Simulation summary

Q: What does r²SCAN+rVV10 give for YInCl₆ [C2/c, No. 15]?
A: The V/N is 28 Å³/atom.

Q: What does DFT-r2SCAN give for Mg₂AgAlTe₄ [I-42m, No. 121] (ε_biax = -0.5% in the (100) plane)?
A: The V/N is 32 Å³/atom.

Task: estimate the mBEEF result for Co₃CuAl₄ [P2/m, No. 10].
Answer: V/N 12 Å³/atom

Q: What does r²SCAN+D3(BJ) give for NaLiTa₂O₆ [R3, No. 146] (R3 site ordering, fraction of unlike pairs = 46%)?
A: The V/N is 12 Å³/atom.

Task: estimate the DFT-HSE06 result for CaIrIn [Pnma, No. 62].
Answer: V/N 22 Å³/atom

Task: estimate the CHGNet 0.3.0 (machine-learned potential) result for NaLiBa2Nb4O12 [I4/mmm].
Answer: V/N 13 Å³/atom

Q: What does PET-OMat-S (machine-learned potential) give for LaY₂Co₂B₂O₃ [I4/mmm, No. 139] (ε_biax = +0.5% in the (001) plane)?
A: The V/N is 13 Å³/atom.

Task: estimate the HSEsol result for W₅Rh [P4/mmm, No. 123].
Answer: V/N 15 Å³/atom

Q: What does DFT-r2SCAN give for BaAg2IrF8 [P2/m] (+4.5% biaxial strain in the (100) plane)?
A: The V/N is 16 Å³/atom.

Q: What does DFT-PBEsol give for TiTa₃Si₂C₆ [P3m1, No. 156]?
A: The V/N is 13 Å³/atom.

Q: What does DFT-HSE06 give for In4Al3P5As2 [R3m] (+2% uniaxial strain along [11-20])?
A: The V/N is 24 Å³/atom.

Q: What does DFT-r2SCAN give for Zr₅CdPb₃ [P6₃/mcm, No. 193] (ε_biax = +1% in the (0001) plane)?
A: The V/N is 23 Å³/atom.

Q: What does MS-B86bl give for TaTi₂ [Fd-3m, No. 227]?
A: The V/N is 17 Å³/atom.

Q: What does DFT-r2SCAN give for La₂BiTe [Fddd, No. 70]?
A: The V/N is 36 Å³/atom.

Q: What does rVV10 give for Mo₂WSnS₈ [Amm2, No. 38]?
A: The V/N is 20 Å³/atom.

Task: estimate the DFT-PBEsol result for YPtSiGe [Cmcm, No. 63].
Answer: V/N 18 Å³/atom

Task: estimate the SevenNet-l3i5 (machine-learned potential) result for Mg₂TiSiN₄ [Pm, No. 6].
Answer: V/N 12 Å³/atom

Q: What does DFT-r2SCAN give for Hf₂Zr₃N₄ [P-3m1, No. 164]?
A: The V/N is 13 Å³/atom.

Q: What does DFT-r2SCAN give for Pb₈Si₇C [R3m, No. 160]?
A: The V/N is 28 Å³/atom.

Q: What does PET-OMat-S (machine-learned potential) give for NaAgBaCoV₂O₈ [P3m1, No. 156]?
A: The V/N is 14 Å³/atom.

Q: What does r²SCAN+D3(BJ) give for antimony selenobromide [P3m1, No. 156] (P3m1 site ordering, fraction of unlike pairs = 38%)?
A: The V/N is 30 Å³/atom.

Task: estimate the DFT-PBEsol result for Zn₂TiTe₄ [I-42m, No. 121].
Answer: V/N 30 Å³/atom

Q: What does HSE06+D3 give for CSe2 [P42/mnm]?
A: The V/N is 36 Å³/atom.

Q: What does SevenNet-l3i5+D3(BJ) (machine-learned potential) give for scandium dioxide [C2/m, No. 12] (ε_biax = +1.2% in the (001) plane)?
A: The V/N is 11 Å³/atom.

Q: What does HSE12s give for SrMgAg₂In₂ [P-3m1, No. 164]?
A: The V/N is 25 Å³/atom.

Task: estimate the rVV10 result for Ca2CoO3Br [P4/nmm].
Answer: V/N 15 Å³/atom

Q: What does PET-OMat-S (machine-learned potential) give for HfTa₃Mo₄ [P4/mmm, No. 123]?
A: The V/N is 17 Å³/atom.

Task: estimate the DFT-r2SCAN result for AgPtCuAl₅ [P4mm, No. 99] (uniaxially strained by -0.75% along [001]).
Answer: V/N 15 Å³/atom

Task: estimate the MACE-MPA-0 (machine-learned potential) result for CdZn₃S₂Se₂ [Cmm2, No. 35].
Answer: V/N 23 Å³/atom

Q: What does GFN1-xTB (tight binding) give for 2H-gallium phosphide (external pressure of 6 GPa)?
A: The V/N is 21 Å³/atom.
In the lab, GaP (F-43m) at ambient pressure shows a volume of 20.24 Å³/atom (diffraction).

Q: What does MS-PBEl give for Ta₂Re [I4/mmm, No. 139]?
A: The V/N is 17 Å³/atom.

Task: estimate the DFT-HSE06 result for ilmenite-type nickel titanate (external pressure of 8 GPa).
Answer: V/N 10 Å³/atom
Experimentally, NiTiO3 (R-3) at ambient pressure has a volume of 10.08 Å³/atom (diffraction).